Within DFT-r2SCAN, PtNiCo<sub>2</sub> in P4mm, tetragonal is found to have a net magnetic moment of 1.21 μB per atom.

As measured, unstrained FeNi3 (Pm-3m) has a saturation moment per atom of 1.183 μB (magnetic induction). Within DFT-PBEsol, L12 FeNi<sub>3</sub> in Pm-3m, cubic ((001) plane strained biaxially by +2%) is found to have a net magnetic moment of 1.17 μB per atom.

Sr<sub>2</sub>MnFeO<sub>6</sub> in Fm-3m, cubic (under 7.5 GPa pressure) was studied in DFT-PBE, where its net magnetic moment equals 0.69 μB per atom.

CuMnSe2 in R-3m was studied in LAK, where its net magnetic moment equals 1.00 μB per atom.

Within DFT-r2SCAN, MoNi in R-3m, rhombohedral (constrained to the MoCu lattice) is found to have a net magnetic moment of 0.19 μB per atom.

Within DFT-PBEsol, Fe<sub>3</sub>Co<sub>8</sub>Pd in P2/m, monoclinic is found to have a net magnetic moment of 1.72 μB per atom.

Ru<sub>3</sub>Ge in Pm-3m, cubic was studied in DFT-r2SCAN (remark: doubtful), where its net magnetic moment equals 0.65 μB per atom.

Hf<sub>2</sub>ZrV<sub>2</sub>Se<sub>10</sub> in R3m, rhombohedral was studied in DFT-PBEsol, where its net magnetic moment equals 0.25 μB per atom.

CaMnPb in P4/nmm, tetragonal was studied in DFT-PBEsol (remark: not the ground state), where its net magnetic moment equals 1.29 μB per atom.

Within DFT-PBE, CdSn<sub>2</sub>CuO<sub>4</sub> in Imm2, orthorhombic (remark: doubtful) is found to have a net magnetic moment of 0.09 μB per atom.

TiScO3 in R3c was studied in DFT (LDA), where its net magnetic moment equals 0.05 μB per atom.

In the lab, BiFeO3 (perovskite) shows a saturation moment per atom of 0.01 μB (in a saturating field, 5 K, weak ferromagnetism of canted antiferromagnet, epitaxial film, SQUID magnetometry). Within WC, R-phase BiFeO<sub>3</sub> (remark: not the ground state) is found to have a net magnetic moment of 0.89 μB per atom.